Calculated properties

| formula | symmetry | system | theory | remark | result | experimental value |
|---|---|---|---|---|---|---|
| MgLiFrTe₂ | I-4m2 | - | r2SCAN | - | cell length a 4.675 Å; c-axis length 15.97 Å | - |
| ZnHg₅Te₆ | P3m1 | Ag_Hg (site 3 of 5), site fraction 1/15 | r2SCAN | - | cell length a 4.578 Å; c-axis length 22.45 Å; average distance from the impurity site to the 4 nearest atoms 2.750 Å; lattice volume change on a per-atom basis -1.104 % | - |
| Sc₄Ba₃O₉ | R-3m | Mn_Sc (site 2 of 2), site fraction 1/12 | HSE06 | - | cell length a 5.760 Å; c-axis length 23.71 Å; average distance from the impurity site to the 6 nearest atoms 2.046 Å; lattice volume change on a per-atom basis -0.896 % | - |
| 211 MAX phase AlTa₂C | - | Re_Al, site fraction 1/8 | r2SCAN | - | cell length a 3.074 Å; c-axis length 13.96 Å; average distance from the impurity site to the 12 nearest atoms 2.957 Å; lattice volume change on a per-atom basis -0.032 % | - |
| CuNi₄Co₃ | P4mm | Pt_Ni (next to 4 Cu and 8 Ni), with 12.5% platinum | PBEsol | - | cell length a 2.479 Å; c-axis length 14.10 Å; average distance from the impurity site to the 12 nearest atoms 2.540 Å; lattice volume change on a per-atom basis 3.131 % | - |
| FeCo4 | P-3m1 | - | PBEsol | - | cell length a 2.453 Å; c-axis length 20.16 Å; mass per unit volume 9.215 g/cm^3; average nearest-neighbor distance 2.438 Å; minimum interatomic distance 2.429 Å | - |
| MgSr₂PoO₆ | C2/m | Te_Po, site fraction 1/4 | r2SCAN | - | cell length a 9.855 Å; lattice parameter b 5.687 Å; c-axis length 5.741 Å; average distance from the impurity site to the 6 nearest atoms 1.933 Å; lattice volume change on a per-atom basis -1.711 % | - |
| lead oxymolybdate (Pb₂MoO₅) | C2/m | F_O (site 3 of 4), site fraction 1/20 | HSE06 | - | cell length a 14.31 Å; lattice parameter b 5.876 Å; c-axis length 7.548 Å; mean dopant–nearest-neighbour distance 1.970 Å; lattice volume change on a per-atom basis 1.257 % | - |
| Fe5Co3B4 | Cm | Mn substituting for Fe (site 4 of 5), 1 in 15 | r2SCAN | - | cell length a 7.146 Å; lattice parameter b 4.197 Å; c-axis length 7.168 Å; average distance from the impurity site to the 15 nearest atoms 2.496 Å; lattice volume change on a per-atom basis 0.390 % | - |
| MoW₃SSe₇ | Cm | - | r2SCAN+D3(BJ) | - | cell length a 26.60 Å; lattice parameter b 3.283 Å; c-axis length 5.686 Å | - |
| potassium hexafluoroarsenate(V) (KAsF₆) | C2/m | - | HSE06 | - | cell length a 7.954 Å; lattice parameter b 7.782 Å; c-axis length 5.232 Å; mass per unit volume 2.910 g/cm^3; average nearest-neighbor distance 1.869 Å; β (conventional cell) 126.5 ° | - |
| Np₂Se₅ | P4₂/nmc | - | PBEsol | - | cell length a 5.396 Å; c-axis length 10.31 Å | a = 5.449, c = 10.643 Å (100 K, diffraction) |
| IrRuSrO₆ | P312 | - | r2SCAN | doubtful | cell length a 5.259 Å; c-axis length 5.210 Å | - |
| TiGeO₄ | P2/c | Sb_Ti, site fraction 1/4 | PBEsol | - | cell length a 4.474 Å; lattice parameter b 5.432 Å; c-axis length 4.908 Å; average distance from the impurity site to the 6 nearest atoms 1.995 Å; lattice volume change on a per-atom basis 2.441 % | - |
| Ba₄SbBr₅ | C2/m | - | HSE06 | - | cell length a 19.89 Å; lattice parameter b 4.994 Å; c-axis length 8.551 Å; mass per unit volume 4.329 g/cm^3; average nearest-neighbor distance 3.279 Å; β (conventional cell) 104.8 ° | - |
| MoSnO₄ | I4₁md | - | r2SCAN | not the ground state | cell length a 6.639 Å; c-axis length 6.411 Å | - |
| AlHg₂CuTe₄ | Pmn2₁ | Ni_Al, site fraction 1/4 | r2SCAN | - | cell length a 8.742 Å; lattice parameter b 7.638 Å; c-axis length 7.326 Å; average distance from the impurity site to the 4 nearest atoms 2.476 Å; lattice volume change on a per-atom basis -1.871 % | - |
| CuGeO3 | - | sheet | r2SCAN | - | cell length a 2.929 Å; lattice parameter b 11.08 Å; out-of-plane distance between the outermost atoms 6.267 Å | - |
| Al₂Na₂SSe₃ | C2 | Br_S, site fraction 1/6 | r2SCAN | - | cell length a 11.66 Å; lattice parameter b 6.494 Å; c-axis length 6.525 Å; average distance from the impurity site to the 2 nearest atoms 2.610 Å; lattice volume change on a per-atom basis 1.860 % | - |
| TaYGe | P4/nmm | Sb_Ge, site fraction 1/8 | r2SCAN | - | cell length a 4.041 Å; c-axis length 7.842 Å; average distance from the impurity site to the 9 nearest atoms 2.980 Å; lattice volume change on a per-atom basis 1.284 % | - |
| InCuMg₄ | C2/c | Sn_Mg (13-fold site), site fraction 1/16 | r2SCAN | - | cell length a 8.094 Å; lattice parameter b 12.30 Å; c-axis length 5.329 Å; average distance from the impurity site to the 13 nearest atoms 3.189 Å; lattice volume change on a per-atom basis 0.648 % | - |
| La2Y3ScTe6 | P-1 | - | r2SCAN | - | cell length a 4.384 Å; lattice parameter b 8.873 Å; c-axis length 9.864 Å | - |
| Nb₃TaTi₄C₈ | C2/m | - | r2SCAN | - | cell length a 10.31 Å; lattice parameter b 3.119 Å; c-axis length 10.80 Å | - |
| Ir₂Nb₂Mg | P4/mbm | - | r2SCAN | - | cell length a 7.647 Å; c-axis length 2.958 Å; mass per unit volume 11.42 g/cm^3; average nearest-neighbor distance 2.724 Å; minimum interatomic distance 2.666 Å | - |
| Al₂Nb₇HfC₆ | P3m1 | - | r2SCAN | - | cell length a 3.153 Å; c-axis length 24.41 Å | - |
| B20 RuGe | - | Mn_Ru, site fraction 1/16 | r2SCAN | - | cell length a 4.856 Å; average distance from the impurity site to the 13 nearest atoms 2.774 Å; lattice volume change on a per-atom basis 0.140 % | - |
| famatinite (Cu₃SbS₄) | - | Cd_Sb, site fraction 1/4 | r2SCAN | - | cell length a 5.354 Å; c-axis length 10.77 Å; average distance from the impurity site to the 4 nearest atoms 2.496 Å; lattice volume change on a per-atom basis -0.369 % | - |
| Ca₃BSbO₃ | P6₃/mmc | P_O, site fraction 1/18 | r2SCAN | - | cell length a 5.225 Å; c-axis length 12.76 Å; mean dopant–nearest-neighbour distance 1.842 Å; lattice volume change on a per-atom basis 4.097 % | - |
| Fe3Co3PdNi9 | Pm | Au substituting for Co (next to 1 Co, 2 Fe, 7 Ni and 2 Pd), 1 in 6 | r2SCAN | - | cell length a 7.102 Å; lattice parameter b 3.577 Å; c-axis length 7.146 Å; average distance from the impurity site to the 12 nearest atoms 2.617 Å; lattice volume change on a per-atom basis 1.999 % | - |
| VCsSSe₂ | P-1 | - | r2SCAN | - | cell length a 6.078 Å; lattice parameter b 7.522 Å; c-axis length 7.994 Å; mass per unit volume 4.134 g/cm^3; average nearest-neighbor distance 2.537 Å; minimum interatomic distance 2.213 Å | - |
| α-W₂La₂O₉ | - | Ag_W (5-fold site), site fraction 1/4 | HSE06 | - | cell length a 7.108 Å; lattice parameter b 7.370 Å; c-axis length 7.430 Å; lattice volume change on a per-atom basis 1.802 % | - |
| Mg₆S₅Se | C2/m | - | HSE06 | - | cell length a 6.420 Å; lattice parameter b 11.12 Å; c-axis length 6.416 Å | - |